formula & symmetry & system & method & calculated band gap E_g [eV] & experimental value \\
\hline
ordered Hf0.5Zr0.5Zn2 & Immm & (100) surface, 8.5-Å-thick slab & DFT (LDA) & 0.00 & - \\
CrPdP & P-62m & - & HISS & 0.00 & - \\
Sc2NiGa & P4/mmm & (110) surface, 9.1 Å film & HISS & 0.00 & - \\
Fe3Pd2Ni2 & P-1 & - & DFT-HSE06 & 0.00 & - \\
chalcopyrite ZnSnN2 & I-42d & (110) surface, 6.7 Å film & AM05 & 0.81 & - \\
Ba2Pd6CuP & R-3m & - & HSEsol & 0.00 & - \\
Ti3W & Cmcm & (001) surface, 6.6 Å film & vdW-DF-cx & 0.00 & - \\
LiAg5I6 & P31m & - & HSE06@PBE & 2.82 & - \\
Ti5Au2Al & I4/mmm & (100) surface, 6.0-Å-thick slab & DFT-HSE06 & 0.00 & - \\
CsCl-type RhIn & Pm-3m & - & HISS & 0.00 & - \\
FePt2Ga & I4/mmm & (100) surface, 7.8-Å-thick slab & DFT-HSE06 & 0.00 & - \\
RbScO2 & - & slab cut parallel to the (110) plane, film thickness ~10 Å, plane indexed on the ordered lattice, Cs replacing the outermost Rb atoms & SCAN+rVV10 & 2.99 & - \\
PbSnS2 & P21/c & sheet, 2 layers & DFT-HSE06 & 1.83 & bulk PbSnS2 (Pnma): optical gap = 1.05 eV \\
Zr4Pt4Si3Ge & Pm & - & DFT-r2SCAN & 0.00 & - \\
BeP2 & P41212 & (001) surface, 4.2 Å film & HSEsol & 2.07 & - \\
GeC & P2/m & - & DFT-HSE06 & 0.88 & - \\
BaZnTiSe4 & - & (100) film, about 12 Å thick (on the ordered crystal's own axes) & DFT-HSE06 & 2.63 & - \\
KNa2Sb & - & slab cut parallel to the (110) plane, around 8 Å in thickness & DFT-HSE06 & 0.69 & - \\
Hf3IrAl3Si2 & P-62m & (10-10) surface, 22.7-Å-thick slab & DFT-PBEsol & 0.00 & - \\
Nb2VW & Fm-3m & (110) surface, 4.5-Å-thick slab & DFT-PBEsol & 0.00 & - \\
LaRhSi2 & P2_1/m & (010) surface, 8.2-Å-thick slab & HSEsol+SOC & 0.00 & bulk LaRhSi2 (oC16 (CeNiSi2 type), Cmcm): band gap = 0 eV (a metal, no gap) \\
yavapaiite-type BaHfP2O8 & - & - & CAM-B3LYP & 9.96 & - \\
ordered MoSe1.8Te0.2 & Cm & 2D form, 1-layer-thick film & HSE06+D3(BJ) & 1.93 & MoSe1.8Te0.2 (alloy, P63/mmc): optical gap = 1.49 eV (1 layer, photoluminescence peak) \\
Ta4SiSe8 & F-43m & (001) surface, 10.3-Å-thick slab & DFT-HSE06 & 0.76 & - \\
ZrVSe4 & P2_1 & (100) surface, 11.1-Å-thick slab & DFT-PBEsol & 0.00 & - \\
In3Ga2P5 & Cm & - & PBE0-1/3 & 2.63 & - \\
TaMoS3Te & P2/m & - & DFT-HSE06 & 0.00 & - \\
calcium nitride chloride (Ca2NCl) & P6_3/mmc & (11-20) surface, 5.4-Å-thick slab & HISS & 1.85 & - \\
BaGd2PdO5 & P4/mbm & (101) surface, 4.4 Å film & DFT-HSE06 & 2.42 & - \\
ZrTa2SiC4 & P3m1 & (11-20) surface, 6.7-Å-thick slab & DFT-HSE06 & 0.74 & - \\
TiGeN2O & Cc & (010) surface, 12.0-Å-thick slab & HISS & 3.79 & - \\
Co3Si & Cmcm & (010) surface, 7.3-Å-thick slab & DFT-HSE06 & 0.00 & bulk Co3Si (phase not stated): band gap = 0 eV (metallic, no gap) \\